First-principles data

Calculations on In2Ag2MgSr [P-3m1] with PET-MAD-S 1.6 (machine-learned potential) yield an isotropic shear modulus μ (Hill approximation) of 18.56 GPa, a Young's modulus (Voigt–Reuss–Hill average) of 49.20 GPa, a c11 of 96.97 GPa, a c12 of 50.73 GPa, a c13 of 23.26 GPa and a c33 of 58.88 GPa.

With SevenNet-l3i5 (machine-learned potential), we obtain for wadsleyite (Mg2SiO4) [Imma] a volume per atom of 10 Å³/atom. Experiment gives it a volume of 9.61 Å³/atom (diffraction).

With GFN1-xTB (tight binding), we obtain for CaF2-type NiSi2 ((110) plane strained biaxially by -0.75%) a volume per atom of 15 Å³/atom. Experiment gives unstrained NiSi2 (Fm-3m) a volume of 13.17 Å³/atom (diffraction).

Calculations on HfTeCl2 [R3m] with rev-vdW-DF2 yield a lowest ω_opt(Γ) (< 0 if imaginary) of 96.64 cm^-1.

With DFT (PBEsol), we obtain for Au4SrP2 [R-3m] a c33 of 105.2 GPa, a c44 of 16.74 GPa, a Voigt-Reuss-Hill Poisson ratio ν_VRH of 0.412, a longitudinal acoustic velocity (polycrystalline average) of 3.098 km s⁻¹, an aggregate shear-wave velocity VS of 1.196 km s⁻¹ and a θD from the mean sound velocity of 150.7 K.

Calculations on InGa6P7 [R3m] (+2% biaxial strain in the (0001) plane) with r2SCAN+rVV10 yield a volume per atom of 21 Å³/atom.

With r2SCAN+rVV10, we obtain for Al2Co3Mo3 [R32] an electronic density of states near the Fermi level (within about 0.2 eV) of 0.841 states/eV per atom.

With DFT (r2SCAN), we obtain for In3GaAs4 [P3m1] a volume per atom of 27 Å³/atom.

With SevenNet-0+D3(BJ) (machine-learned potential), we obtain for ZnHgMg4O6 [P-3m1] a lowest ω_opt(Γ) (< 0 if imaginary) of -45.52 cm^-1.

Calculations on InAuLaGe2 [I-4m2] with HSE12 yield an electronic density of states near the Fermi level (within about 0.2 eV) of 0.235 states/eV per atom.

Calculations on NaAgPo [P4/nmm] with SOGGA yield a formation energy from the elements of -0.3 eV per atom.

Calculations on NaTe [C2/m] with PBEsol+D3 yield a volume per atom of 28 Å³/atom.

With DFT (r2SCAN), we obtain for SnTiHf [I4mm] a ρλ figure of merit for basal-plane transport of 37.67 10⁻¹⁶ Ω m² and a ρ0 × λ (∥ c) of 16.73 10⁻¹⁶ Ω m².

With vdW-DF2, we obtain for ordered Zn0.5Cd0.5O [P4/mmm] (uniaxial strain ε = +3.6% along [001]) a volume per atom of 13 Å³/atom.

With DFT (PBEsol), we obtain for Pb3SnS2Se2 [Cmmm] (at 2 GPa) (remark: without LO-TO splitting) an ω_max(Γ) of 225 cm^-1.

Calculations on CuAgSb [F-43m] ((001) in-plane biaxial strain of -4.5%, no out-of-plane cell relaxation) with PET-OMAD-S (machine-learned potential) (remark: without LO-TO splitting) yield an ω_max(Γ) of 231 cm^-1.

With PBEsol+D3(BJ), we obtain for Mg2InPN4 [Pmn21] (remark: doubtful: it includes the strain energy of another functional's geometry) a formation energy from the elements of -0.9 eV per atom.

Calculations on Cu2ScYO2Se2 [P4mm] with r2SCAN+D3(BJ)-ATM yield a calculated smallest direct gap of 1.711 eV.

With vdW-DF-cx, we obtain for Mo5Sc [Cmmm] a calculated energy band gap of 0.0 eV.

Calculations on Sc2B3N5 [I-4m2] (at 2 GPa) with DFT (r2SCAN) yield a volume per atom of 9 Å³/atom.

With hybrid DFT (HSE06), we obtain for NiSr2BaO4 [C2/c] a unit-cell parameter a of 11.56 Å, a lattice constant b of 7.644 Å, a c-axis lattice parameter of 6.769 Å, a mass per unit volume of 5.474 g/cm^3, an average distance from each atom to its closest neighbor of 2.214 Å and a cell angle beta (conventional cell) of 118.0 deg.

With DFT (PBEsol), we obtain for SnCdO3 [R3c] a hole conductivity effective mass (directional harmonic mean) of 2.068 m_e, an isotropic shear modulus μ (Hill approximation) of 72.08 GPa, a Young's modulus (Voigt–Reuss–Hill average) of 188.6 GPa, a c11 of 297.3 GPa, a c12 of 144.4 GPa and a c13 of 109.5 GPa.

Calculations on V4InAlC2 [P-6m2] with DFT (r2SCAN) yield a 300 K lattice-scattering resistivity in the basal plane of 20.21 μΩ·cm, a c-axis ρe-ph at room temperature of 56.05 μΩ·cm, an electron-phonon coupling strength λ of 0.339 and an electron mean free path (EMFP) at room temperature of 5.364 nm.

Calculations on CuV [P2_1/m] with hybrid DFT (HSE06) yield a volume per atom of 12 Å³/atom.

Calculations on NiSi [Pmmn] (applied [010]–[100] shear of +1.5%) with AM05 yield an electronic density of states near the Fermi level (within about 0.2 eV) of 0.280 states/eV per atom and an avg. Fermi velocity vF of 5.746 10⁵ m/s.

With DFT (r2SCAN), we obtain for GaCuLaSc [F-43m] a volume per atom of 22 Å³/atom.

Calculations on Pt2NiCo6Ti3 [C2/m] with DFT (r2SCAN) (remark: doubtful) yield a formation energy from the elements of -0.4 eV per atom.

With DFT (LDA), we obtain for NiAlP [I4/mmm] a volume per atom of 13 Å³/atom.

Calculations on Sr2ZrAlO6 [Fm-3m] with DFT (PBEsol) yield a bulk resistivity at room temperature of 34 μΩ·cm.

With DFT (LDA), we obtain for Sn3Fe6SiGe2 [Immm] a formation energy from the elements of 0.2 eV per atom.

With PET-OMAD-S+D3(BJ) (machine-learned potential), we obtain for Na4HCl2Br [P2/m] a formation energy from the elements of -1.4 eV per atom.

With DFT (PBEsol), we obtain for Zn4Au4MgLiBa2 [C2/m] a formation energy from the elements of -0.5 eV per atom.